Calculated properties

| compound | space group | method | remark | result | observed |
|---|---|---|---|---|---|
| tetragonal LaAuSb$_{2}$ | P4/nmm | revPBE+D3 | - | cell length a 4.408 angstrom; length of lattice vector c 10.215 angstrom | a = 4.434, c = 10.472 Å (tetragonal ZrCuSi2 type, powder XRD) |
| fluorite-type AuGa$_{2}$ | - | r2SCANh | - | incompressibility 89 GPa | - |
| orthorhombic bismuth thiophosphate | Ibca | r2SCAN meta-GGA | - | volume per atom 24.7 A^3/atom | volume 24.13 Å³/atom (diffraction) |
| manganese(II) orthosilicate olivine | - | rVV10 | - | volume per atom 11.9 A^3/atom | volume 11.61 Å³/atom (diffraction) |
| sellaite (magnesium fluoride) | - | r2SCAN-L | - | formation enthalpy -3.68 eV atom⁻¹ | formation enthalpy -1113 kJ/mol (298 K) |
| NaCl-type ytterbium arsenide | - | PBE+D3 | - | isotropic modulus of rigidity 32.9 GPa; orientation-averaged Young's modulus 84.4 GPa; isotropic transverse contraction ratio 0.282; C11 169 GPa; C12 12.0 GPa; C13 12.0 GPa | C11 250.5 GPa (NaCl structure, single crystal, Brillouin scattering), C12 147.8 GPa (NaCl structure, single crystal, Brillouin scattering) |
| orthorhombic holmium cobaltite | - | AM05 | - | volume per atom 10.0 A^3/atom | volume 10.27 Å³/atom (diffraction) |
| B20 PtAl | - | vdW-DF3-opt2 | - | cell length a 4.891 angstrom | a = 4.863 Å (FeSi type, powder XRD with LaB6 standard) |
| monoclinic Ba(IO$_{3}$)$_{2}$·H$_{2}$O | C2/c | vdW-DF2 | - | formation enthalpy -1.15 eV atom⁻¹ | formation enthalpy -1337 kJ/mol for Ba(IO3)2(H2O) (monoclinic, 298 K) |
| ilmenite NaBiO3 | R-3 | r2SCAN meta-GGA | - | cell length a 5.587 angstrom; length of lattice vector c 15.856 angstrom | a = 5.567, c = 15.989 Å (neutron powder diffraction) |
| rhombohedral manganese phosphorus triselenide | R$\bar{3}$ | optB86b-vdW | - | cell length a 6.344 angstrom; length of lattice vector c 19.790 angstrom | a = 6.394, c = 20.019 Å (100 K) |
| manganese metasilicate clinopyroxene | - | r2SCAN+D4 | - | formation enthalpy -2.65 eV atom⁻¹ | MnSiO3 (P-1): formation enthalpy -302.5 kcal/mol (298 K) |
| NaBO2 | R-3c | r2SCANh | - | volume per atom 10.7 A^3/atom | volume 11.08 Å³/atom (diffraction) |
| B1 barium selenide | - | rVV10 | - | C33 90.4 GPa; C44 15.1 GPa; C66 15.1 GPa | - |
| T′-neodymium cuprate | I4/mmm | vdW-DF2 | the same as without the splitting, since it is a metal in vdW-DF2 | highest vibrational frequency at Γ including longitudinal-transverse optical splitting 475 1/cm | - |
| sphalerite zinc telluride | - | SCAN | - | volume per atom 28.2 A^3/atom | volume 28.22 Å³/atom (diffraction) |